Compound  Symmetry  System  Theory  Calculated band gap [eV]  experiment
chalcopyrite ZnSiN₂  -  (110)-plane biaxial strain: -2%  HSE06 hybrid DFT  4.50  -
CaFeOS  P2₁, monoclinic  -  PBE0  3.80  CaFeOS (polar hexagonal layered, CaZnOS type, P63mc): band gap = 1.43 eV (powder, diffuse reflectance UV-visible spectroscopy)
Li₃Nb₃Fe₂OsSn₃  Imm2, orthorhombic  -  N12-SX  1.11  -
CsAg₂RhF₆  R3̄, rhombohedral  under uniaxial strain of +0.8% in the [112̄0] direction  r2SCAN meta-GGA  2.26  -
La₂Rh  R3̄m, rhombohedral  (0001)-plane biaxial strain: -1.6%  optB88-vdW  0.00  -
Pb₄CdSTe₄  R3m, rhombohedral  +1.2% [112̄0]/[11̄00] shear strain  HSE06 hybrid DFT  0.94  -
ScInAlN₃  P3m1, trigonal  (0001)-plane biaxial strain: -1%  QSGW  3.34  -
Na₃TaS₄  P4̄3m, cubic  -  CAM-B3LYP  7.11  -